DFT results

r²SCAN+rVV10 predicts that Al substituting for P (site 1 of 5) in BeP2 (C2/c) (1 in 16) has a substitution energy of 2.34 eV.
HSE12s predicts that the BaSF(100) surface (C2/m) (8.8 Å thick) has a calculated band gap of 2.75 eV. Experiment gives bulk BaSF (C2/m) a band gap of 2.7 eV (optical reflectance).
DFT-HSE06 gives the Cd₄HgS₄Te(100) surface (Imm2) (8.5 Å thick) an electron affinity of 4.11 eV.
HSE06+D3(BJ) gives tellurium on the bromine site in PdSe₆Br₂ (P1̄) (1 out of 6) a calculated widest gap near the Fermi level of 0.648 eV, a calculated gap between filled and empty levels of 0.491 eV, a net spin moment of the cell of 1 μB and a largest spin moment on one atom of 0.326 μB.
DFT-HSE06 gives a neutral vacant niobium site in NbW₂Mo₅ (I4/mmm) (32 atoms per supercell, pure elements as reference) (remark: doubtful: it includes the strain energy of another functional's geometry) a formation energy of 5.05 eV.
DFT-r2SCAN predicts that zirconium on the lanthanum site in K₂AcLaS₄ (P2/m) (1 out of 4) has a net spin moment of the cell of 1 μB and a largest spin moment on one atom of 0.508 μB.
DFT-PBEsol predicts that a neutral vacant cobalt site (next to 9 Co and 3 Fe) in FeCo₃ (R3̄m) (calculated in a cell of 36 atoms) has a mean outward shift of the defect site's first shell of neighbours of -0.019 Å and a largest shift of a host atom of 0.056 Å.
r²SCAN+D4 predicts that Bi₃AsSe₃ (P2₁/m) has a hole mass (harmonic mean over directions) of 0.269 m_e.
LAK predicts that LaScAl₄ (F4̄3m) has a density of states within about 0.4 eV of the Fermi level of 0.542 states/eV per atom.
DFT-HSE06 predicts that calcium on a lattice site in gray tin (Sn) (1 out of 32) has a substitution energy of 1.37 eV.
DFT (LDA) gives bismuth on the antimony site (site 3 of 3) in Sr₂Pd₃CuSb₄ (P4̄m2) (1 out of 16) a density of states within about 0.4 eV of the Fermi level of 0.399 states/eV per atom.
DFT-r2SCAN predicts that carbon on the nitrogen site in Fe₇InN₂ (Fm3̄m) (1 out of 8) has a density of states within about 0.4 eV of the Fermi level of 0.653 states/eV per atom, a spin polarisation near the Fermi level of -72.52 %, a net spin moment of the cell of 70.4 μB and a largest spin moment on one atom of 3.182 μB.
DFT-PBEsol predicts that a neutral Ag-on-Pd antisite (site 1 of 4) in FePd9Ag2 (P4/mmm) (24-atom cell) has a mean outward shift of the defect site's first shell of neighbours of 0.009 Å and a largest shift of a host atom of 0.019 Å.
DFT-HSE06 gives tellurium on the phosphorus site (6-fold site) in KP (P2₁2₁2₁) (1 out of 16) (remark: doubtful: a label or description may not fit the structure that was computed) a mean distance from the doped site to its 2 nearest neighbours of 2.955 Å.
DFT-PBEsol gives the (010) surface of Cs2BeO2 (C2/m) (5.9 Å film) an electron affinity of 1.03 eV.
DFT-PBEsol predicts that Nb2WMo (Fm-3m) has a lowest optical phonon at the zone centre (negative if imaginary) of 175.0 cm⁻¹.